{"compound": "Sn2Ge5C", "space_group": "Cmm2", "system": "+0.8% biaxial strain in the (100) plane", "method": "PET-OMat-S (machine-learned potential)", "lowest optical phonon at the zone centre (negative if imaginary) [cm⁻¹]": 33.79}
{"compound": "KRhO2", "space_group": "P-3m1", "method": "DFT (PBEsol)", "lowest optical phonon at the zone centre (negative if imaginary) [cm⁻¹]": 97.62, "mean electronic relative permittivity": 6.458, "long-wavelength refractive index (mean over directions)": 2.541}
{"compound": "KAgAu2Se2", "space_group": "C2/m", "method": "DFT (PBEsol)", "lowest optical phonon at the zone centre (negative if imaginary) [cm⁻¹]": 42.85, "mean electronic relative permittivity": 7.257, "long-wavelength refractive index (mean over directions)": 2.694}
{"compound": "Cu3Au-type TaIr3", "system": "under 2 GPa", "method": "HSE12", "lowest optical phonon at the zone centre (negative if imaginary) [cm⁻¹]": 132.0}
{"compound": "MgTi5", "space_group": "P-6m2", "system": "under 15 GPa", "method": "HSE06 hybrid DFT", "lowest optical phonon at the zone centre (negative if imaginary) [cm⁻¹]": 54.63}
{"compound": "CdSnAs2", "space_group": "P-4m2", "system": "-1.2% (001) biaxial strain", "method": "r2SCAN meta-GGA", "lowest optical phonon at the zone centre (negative if imaginary) [cm⁻¹]": 43.00, "mean lattice thermal conductivity at 300 K [W/(m K)]": 9.763, "lattice thermal conductivity across the c axis at 300 K [W/(m K)]": 10.31, "lattice thermal conductivity along the c axis at 300 K [W/(m K)]": 8.675, "mean lattice thermal conductivity at 300 K with a single isotope of each element [W/(m K)]": 10.04, "expt.": "unstrained CdSnAs2 (I-42d): thermal conductivity = 6 W/(m K) (polycrystal, 98% dense, 295 K, less the electrons' part, steady state and laser flash), thermal conductivity = 4 W/(m K) (298 K); unstrained CdSnAs2 (chalcopyrite, I-42d): thermal conductivity = 4 W/(m K) (300 K)"}
{"compound": "Tl2SeSO5", "space_group": "P1", "method": "DFT (PBEsol)", "lowest optical phonon at the zone centre (negative if imaginary) [cm⁻¹]": 30.54, "mean electronic relative permittivity": 3.958, "long-wavelength refractive index (mean over directions)": 1.990}
{"compound": "HfNi4", "space_group": "I4/m", "method": "HSE06 hybrid DFT", "lowest optical phonon at the zone centre (negative if imaginary) [cm⁻¹]": 144.5}
{"compound": "CsNdO2", "space_group": "R-3m", "system": "under 4 GPa", "method": "DFT (PBEsol)", "lowest optical phonon at the zone centre (negative if imaginary) [cm⁻¹]": 54.22}
{"compound": "Ca2Pd3Si", "space_group": "R-3m", "system": "+1% biaxial strain in the (11-20) plane", "method": "DFT (PBEsol)", "lowest optical phonon at the zone centre (negative if imaginary) [cm⁻¹]": 84.53}
{"compound": "Ca2Zn3S5", "space_group": "R3m", "method": "PET-MAD-S 1.6 (machine-learned potential)", "lowest optical phonon at the zone centre (negative if imaginary) [cm⁻¹]": -25.04}
{"compound": "VZn5", "space_group": "P2/m", "system": "in the ZrZn5 lattice", "method": "DFT (PBEsol)", "lowest optical phonon at the zone centre (negative if imaginary) [cm⁻¹]": 92.98}